Crystal	Symmetry	expt.	Method	Result
F₃Fr₂Tl	Cmcm	-	r²SCAN shifted to the HSE06 gap	refractive index at 589 nm for light polarized along a 1.76; refractive index nb at 589 nm 1.80; refractive index for 589 nm light polarised parallel to the c-axis 1.82
GeRbSSe₂Tl	C2/m	-	r²SCAN+rVV10 shifted to the HSE06 gap	refractive index nb at 589 nm 2.52; n (λ = 589 nm, E at 8° to c) 2.67; index of refraction at 589 nm approximately perpendicular to the bc-plane 2.78
Cl₆RbRhV	P312	-	r²SCAN+U+rVV10 shifted to the HSE06 gap	ordinary refractive index at 589 nm 2.82; refractive index for 589 nm light polarised parallel to the c-axis 1.86
BiFeO4	Cmmm	-	r²SCAN+U shifted to the HSE06 gap	refractive index at 589 nm for light polarized along a 3.23; refractive index nb at 589 nm 2.87; refractive index for 589 nm light polarised parallel to the c-axis 2.75
Cu₂ErGaO₇Sr₂	Ima2	-	r²SCAN shifted to the HSE06 gap	refractive index at 589 nm for light polarized along a 1.93; refractive index nb at 589 nm 2.36; refractive index for 589 nm light polarised parallel to the c-axis 2.34
FrLi₃Te₂	C2/m	-	r²SCAN+rVV10 shifted to the HSE06 gap	refractive index at 589 nm for light polarized along a 2.27; refractive index nb at 589 nm 2.27; n(589 nm, E ⊥ ab) 2.30
As₃GeSi₂	C2/m	-	r²SCAN+rVV10 shifted to the HSE06 gap	refractive index at 589 nm in a direction 23° from the a axis 3.74; refractive index nb at 589 nm 3.86; n (λ = 589 nm, E at 38° to c) 3.85
alpha-eucryptite (AlLiO₄Si)	R3	refractive index 1.572 (for visible light polarised in the basal plane), refractive index 1.586 (for visible light polarised along c)	r²SCAN shifted to the HSE06 gap	ordinary refractive index at 589 nm 1.56; refractive index for 589 nm light polarised parallel to the c-axis 1.57
B₂Br₈Sr	C2/c	-	r²SCAN+rVV10 shifted to the HSE06 gap	index of refraction at 589 nm approximately perpendicular to the bc-plane 1.84; n (λ = 589 nm, E at 7° to c) 1.86; refractive index nb at 589 nm 1.86
NZP-type calcium zirconium phosphate	-	-	r²SCAN shifted to the HSE06 gap	ordinary refractive index at 589 nm 1.67; refractive index for 589 nm light polarised parallel to the c-axis 1.68
TlGdS2	R-3m	-	r²SCAN+rVV10 shifted to the HSE06 gap	ordinary refractive index at 589 nm 2.77; refractive index for 589 nm light polarised parallel to the c-axis 2.83
HKPSe₃	C2/m	-	r²SCAN+rVV10 shifted to the HSE06 gap	refractive index nb at 589 nm 2.49; n(589 nm, E ⊥ ab) 2.59; refractive index at 589 nm for light polarized along a 2.64
C₁₂H₁₄BiBr₅N₂	P2₁	-	r²SCAN+rVV10 shifted to the HSE06 gap	n (λ = 589 nm, E at 26° to c) 1.97; refractive index nb at 589 nm 2.20; refractive index at 589 nm in a direction 14° from the a axis 2.29
CrO₂₄P₆Sn₂V₃	P1	-	r²SCAN+U shifted to the HSE06 gap	refractive index n for 589 nm light polarised almost normal to the a–b plane 1.84; refractive index at 589 nm in a direction 6° from the a axis 1.92; RI at 589 nm (vibration direction 27° from b) 2.16
As₂SSe₂	C2/m	As2SSe2 (amorphous): refractive index 2.7 (at 1550 nm)	r²SCAN+rVV10 shifted to the HSE06 gap	refractive index at 589 nm in a direction 37° from the a axis 4.46; n (λ = 589 nm, E at 19° to c) 5.20; refractive index nb at 589 nm 5.89
copper strontium tin selenide	I222	-	r²SCAN+rVV10 shifted to the HSE06 gap	refractive index at 589 nm for light polarized along a 3.42; refractive index nb at 589 nm 3.17; refractive index for 589 nm light polarised parallel to the c-axis 2.99